SnZnO2 in P21/m, at 15 GPa by r2SCAN+D3(BJ) -> volume 12.5 A^3/atom
Lu2S3 in R-3m by HSE06+D3 -> volume 25.5 A^3/atom
CoAg4Cu3 in P3m1, biaxially strained by -1.5% in the (10-10) plane by DFT (r2SCAN) -> volume 14.4 A^3/atom
PbPtO4 in P2/m by WC -> volume 12.4 A^3/atom
LiTaO3 in Pnma, at 3 GPa by DFT (r2SCAN) -> volume 9.6 A^3/atom [lab value: LiTaO3 (R3c) at ambient pressure: volume = 10.57 Å³/atom (293 K, diffraction)]
Zr2WTiTe8 in C2/m by rev-vdW-DF2 -> volume 27.4 A^3/atom
LiTiRhGe in F-43m by DFT (r2SCAN) -> volume 13.7 A^3/atom
SnS in P63/mmc, at 1.5 GPa by MS1 -> volume 24.2 A^3/atom [lab value: SnS (Pnma) at ambient pressure: volume = 24.31 Å³/atom (diffraction)]
BaCaAl4O8 in Pm by PET-OMat-S (machine-learned potential) -> volume 11.7 A^3/atom
TiNi2Al in Fm-3m, biaxially strained by +1.6% in the (001) plane by DFT (r2SCAN) -> volume 12.7 A^3/atom
TaPt2Ni in Pmmn by rev-vdW-DF2 -> volume 14.6 A^3/atom
Ca3Sc2O7 in I4/mmm by LAK -> volume 14.0 A^3/atom
NpCuSe2 in P21/c by DFT (PBEsol) -> volume 20.0 A^3/atom [lab value: volume = 21.90 Å³/atom (100 K, diffraction)]
In7GaSe4S4 in P3m1, +3% biaxial strain in the (0001) plane by PET-MAD-S 1.6+D3(BJ) (machine-learned potential) -> volume 28.3 A^3/atom
Zr3Co4Si4 in Immm, -2.4% biaxial strain in the (001) plane by PET-MAD-S 1.6 (machine-learned potential) -> volume 13.4 A^3/atom
ordered Hf0.5Zr0.5B2 in P6/mmm, biaxially strained by -3% in the (10-10) plane by r2SCAN+D3(BJ)-ATM -> volume 9.5 A^3/atom
xenotime-type LuAsO4 by N12 -> volume 12.5 A^3/atom [lab value: volume = 12.53 Å³/atom (diffraction)]
CaCu2O3 in Pmmn, biaxially strained by -0.5% in the (001) plane by MACE-MPA-0 (machine-learned potential) -> volume 12.8 A^3/atom
KO3I in P21/m by SevenNet-0 (machine-learned potential) (remark: doubtful: it relaxed to a cell whose proportions differ from the given one's by over 8%) -> volume 21.2 A^3/atom [lab value: KO3I (P1): volume = 17.78 Å³/atom (diffraction)]
IrBiSe in P213 by hybrid DFT (HSE06) -> volume 20.9 A^3/atom
Y8Te3 in C2/m, +1% biaxial strain in the (100) plane by PET-OMAD-S (machine-learned potential) -> volume 29.0 A^3/atom
monoclinic Cu2GeS3 in Cc by hybrid DFT (HSE06) -> volume 18.7 A^3/atom
Mg2CdY3Cu3 in Amm2, biaxially strained by -0.75% in the (001) plane by PET-OMAD-S (machine-learned potential) -> volume 20.3 A^3/atom
NbNi2Cu3Al2 in P3m1 by DFT (PBEsol) -> volume 13.1 A^3/atom
In8Al2P8BiSb in Pm, +1% biaxial strain in the (010) plane by PET-OMat-S (machine-learned potential) -> volume 27.8 A^3/atom
C5H5FIN in P21/m, at 4.5 GPa by HSE06+D3 -> volume 10.7 A^3/atom
KFe2S2 in I4/mmm by r2SCAN+rVV10 -> volume 16.6 A^3/atom
Ru4FeGa5 in P4/mmm by PET-OMat-S (machine-learned potential) -> volume 13.7 A^3/atom
KSrGeO3F in P-6m2 by DFT (PBEsol) -> volume 19.0 A^3/atom
NbPdSi in Pnma, biaxially strained by -1% in the (001) plane by HSE12 -> volume 14.7 A^3/atom
PtNi7 in P-6m2, -1.2% biaxial strain in the (0001) plane by MEAM (force field) -> volume 11.3 A^3/atom
Ni2Ge in P-62m, biaxially strained by -1% in the (0001) plane by PET-OMat-S (machine-learned potential) -> volume 12.0 A^3/atom